Computed values

GGA-PBEsol predicts that ordered Mg$_{0.5}$Zn$_{0.5}$Y (No. 225) has a C$_{44}$ of 41.97 GPa, a free-carrier plasma energy averaged over all directions of 2.954 eV, a direction-averaged ρλ of 15.66 10⁻¹⁶ Ω m², a Poisson's ratio from the Hill-averaged bulk and shear moduli of 0.286, a polycrystalline longitudinal elastic wave velocity v$_l$ of 4.331 km/s and a polycrystalline shear wave velocity of 2.370 km/s.
GGA-PBEsol gives chalcopyrite GaAgTe$_2$ a C$_{44}$ of 24.33 GPa, a highest zone-center phonon frequency of the computed cell of 200.7 1/cm, a Poisson's ratio from the Hill-averaged bulk and shear moduli of 0.336, a polycrystalline longitudinal elastic wave velocity v$_l$ of 3.490 km/s, a polycrystalline shear wave velocity of 1.735 km/s and a θ$_D$ from the mean sound velocity of 186.9 K. Measurements on it find a longitudinal speed of sound of 2.99 km/s and a Debye temperature of 182 K (calorimetric, low-temperature heat capacity).
PET-OMat-S (machine-learned potential) predicts that AlMg$_2$AgO$_4$ (No. 121) has a C$_{44}$ of 53.70 GPa, a Poisson's ratio from the Hill-averaged bulk and shear moduli of 0.350, a polycrystalline longitudinal elastic wave velocity v$_l$ of 6.324 km/s, a polycrystalline shear wave velocity of 3.039 km/s and a θ$_D$ from the mean sound velocity of 437.2 K.
MACE-MPA-0 (machine-learned potential) gives SnMgCa$_2$N (No. 123) a C$_{44}$ of 53.01 GPa, a Poisson's ratio from the Hill-averaged bulk and shear moduli of 0.221, a polycrystalline longitudinal elastic wave velocity v$_l$ of 5.135 km/s, a polycrystalline shear wave velocity of 3.074 km/s and a θ$_D$ from the mean sound velocity of 363.6 K.
MACE-MPA-0 (machine-learned potential) gives Au$_2$Zr$_8$InMg (No. 139) a C$_{44}$ of 58.52 GPa, a Poisson's ratio from the Hill-averaged bulk and shear moduli of 0.332, a polycrystalline longitudinal elastic wave velocity v$_l$ of 4.150 km/s, a polycrystalline shear wave velocity of 2.082 km/s and a θ$_D$ from the mean sound velocity of 248.1 K.
PET-OMAD-S (machine-learned potential) gives Pd$_6$TaMg (No. 123) a C$_{44}$ of 98.66 GPa, a Poisson's ratio from the Hill-averaged bulk and shear moduli of 0.302, a polycrystalline longitudinal elastic wave velocity v$_l$ of 4.861 km/s, a polycrystalline shear wave velocity of 2.588 km/s and a θ$_D$ from the mean sound velocity of 349.8 K.
PET-OMat-S (machine-learned potential) gives BiCa$_4$Te$_2$I (No. 139) a C$_{44}$ of 14.46 GPa, a Poisson's ratio from the Hill-averaged bulk and shear moduli of 0.227, a polycrystalline longitudinal elastic wave velocity v$_l$ of 3.438 km/s, a polycrystalline shear wave velocity of 2.042 km/s and a θ$_D$ from the mean sound velocity of 207.9 K.
SevenNet-0 (machine-learned potential) predicts that Mo$_3$V$_3$Ge$_2$Si (No. 189) has a C$_{44}$ of 50.85 GPa, a Poisson's ratio from the Hill-averaged bulk and shear moduli of 0.413, a polycrystalline longitudinal elastic wave velocity v$_l$ of 5.614 km/s, a polycrystalline shear wave velocity of 2.161 km/s and a θ$_D$ from the mean sound velocity of 297.5 K.
PET-OMAD-S (machine-learned potential) gives Al$_5$CuTi$_2$ (No. 123) a C$_{44}$ of 75.16 GPa, a Poisson's ratio from the Hill-averaged bulk and shear moduli of 0.236, a polycrystalline longitudinal elastic wave velocity v$_l$ of 6.907 km/s, a polycrystalline shear wave velocity of 4.060 km/s and a θ$_D$ from the mean sound velocity of 539.5 K.
SevenNet-0 (machine-learned potential) gives PbAgBaNaSe$_4$ (No. 82) a C$_{44}$ of 8.67 GPa, a Poisson's ratio from the Hill-averaged bulk and shear moduli of 0.341, a polycrystalline longitudinal elastic wave velocity v$_l$ of 2.809 km/s, a polycrystalline shear wave velocity of 1.379 km/s and a θ$_D$ from the mean sound velocity of 147.2 K.
SevenNet-0 (machine-learned potential) predicts that ZrRuIrSi2 (I-4m2) has a C$_{44}$ of 9.34 GPa, a Poisson's ratio from the Hill-averaged bulk and shear moduli of 0.433, a polycrystalline longitudinal elastic wave velocity v$_l$ of 4.831 km/s, a polycrystalline shear wave velocity of 1.664 km/s and a θ$_D$ from the mean sound velocity of 225.0 K.
vdW-DF2 gives ordered AlP$_{0.2}$Sb$_{0.8}$ (No. 160) a C$_{44}$ of 26.10 GPa, a Poisson's ratio from the Hill-averaged bulk and shear moduli of 0.235, an empirically estimated Vickers hardness of 4.344 GPa, a polycrystalline longitudinal elastic wave velocity v$_l$ of 4.787 km/s, a polycrystalline shear wave velocity of 2.819 km/s and a θ$_D$ from the mean sound velocity of 299.5 K.
Stillinger-Weber (force field) gives ordered ZnSe$_{0.625}$Te$_{0.375}$ (No. 156) a C$_{44}$ of 24.26 GPa, a Poisson's ratio from the Hill-averaged bulk and shear moduli of 0.318, a polycrystalline longitudinal elastic wave velocity v$_l$ of 4.663 km/s, a polycrystalline shear wave velocity of 2.408 km/s and a θ$_D$ from the mean sound velocity of 274.8 K.
PET-MAD-S 1.6 (machine-learned potential) gives VGaO$_4$ (No. 82) a C$_{44}$ of 7.75 GPa and a Poisson's ratio from the Hill-averaged bulk and shear moduli of 0.073.
PET-MAD-S 1.6+D3(BJ) (machine-learned potential) predicts that SnCdLi$_2$Te$_4$ (No. 82) has a C$_{44}$ of 15.87 GPa, a highest zone-center phonon frequency of the computed cell of 345.1 1/cm, a Poisson's ratio from the Hill-averaged bulk and shear moduli of 0.318, a polycrystalline longitudinal elastic wave velocity v$_l$ of 2.928 km/s, a polycrystalline shear wave velocity of 1.514 km/s and a θ$_D$ from the mean sound velocity of 158.5 K.
SevenNet-l3i5+D3(BJ) (machine-learned potential) gives NbCd$_2$YO$_6$ (No. 146) a C$_{44}$ of 54.35 GPa, a Poisson's ratio from the Hill-averaged bulk and shear moduli of 0.339, a polycrystalline longitudinal elastic wave velocity v$_l$ of 5.872 km/s, a polycrystalline shear wave velocity of 2.899 km/s and a θ$_D$ from the mean sound velocity of 407.1 K.
GGA-PBEsol gives AgHfSc$_2$ (No. 123) a C$_{44}$ of 58.80 GPa, a free-carrier plasma energy averaged over all directions of 3.990 eV, a basal-plane Drude plasma energy ħω_p of 4.259 eV, an intraband plasma frequency ω$_p$ (E ∥ c) of 3.388 eV, a direction-averaged ρλ of 11.73 10⁻¹⁶ Ω m² and a ρλ perpendicular to the c-axis of 10.24 10⁻¹⁶ Ω m².
GGA-PBEsol gives RbCsO (No. 216) a C$_{44}$ of 0.49 GPa and a Poisson's ratio from the Hill-averaged bulk and shear moduli of 0.390.
HSE predicts that AgPd$_2$Hf (No. 123) has a C$_{44}$ of 66.87 GPa.
HSE predicts that Ni$_2$BaGe$_2$O$_7$ (No. 139) (remark: not the ground state) has a C$_{44}$ of 83.08 GPa, a highest spin magnetic moment among all atomic sites of 1.733 Bohr magnetons, a Poisson's ratio from the Hill-averaged bulk and shear moduli of 0.280, a polycrystalline longitudinal elastic wave velocity v$_l$ of 6.911 km/s, a polycrystalline shear wave velocity of 3.821 km/s and a θ$_D$ from the mean sound velocity of 575.6 K.
GGA-PBEsol predicts that NbAlMg$_4$O$_8$ (No. 216) has a C$_{44}$ of 96.22 GPa, a Poisson's ratio from the Hill-averaged bulk and shear moduli of 0.279, a polycrystalline longitudinal elastic wave velocity v$_l$ of 8.274 km/s, a polycrystalline shear wave velocity of 4.584 km/s and a θ$_D$ from the mean sound velocity of 695.4 K.
SevenNet-0 (machine-learned potential) predicts that RuVHf$_4$ (No. 123) (remark: not the ground state) has a C$_{44}$ of 19.73 GPa, a Poisson's ratio from the Hill-averaged bulk and shear moduli of 0.418, a polycrystalline longitudinal elastic wave velocity v$_l$ of 3.266 km/s, a polycrystalline shear wave velocity of 1.228 km/s and a θ$_D$ from the mean sound velocity of 155.5 K.
GGA-PBEsol gives AlGa$_3$P$_2$Sb$_2$ (No. 160) a C$_{44}$ of 31.98 GPa, a Poisson's ratio from the Hill-averaged bulk and shear moduli of 0.268, an empirically estimated Vickers hardness of 5.224 GPa, a polycrystalline longitudinal elastic wave velocity v$_l$ of 4.861 km/s, a polycrystalline shear wave velocity of 2.737 km/s and a θ$_D$ from the mean sound velocity of 312.8 K.
PET-OMat-S+D3(BJ) (machine-learned potential) predicts that TlHg$_2$AgTe$_4$ (No. 121) has a C$_{44}$ of 18.39 GPa, a Poisson's ratio from the Hill-averaged bulk and shear moduli of 0.353, a polycrystalline longitudinal elastic wave velocity v$_l$ of 2.753 km/s, a polycrystalline shear wave velocity of 1.313 km/s and a θ$_D$ from the mean sound velocity of 134.4 K.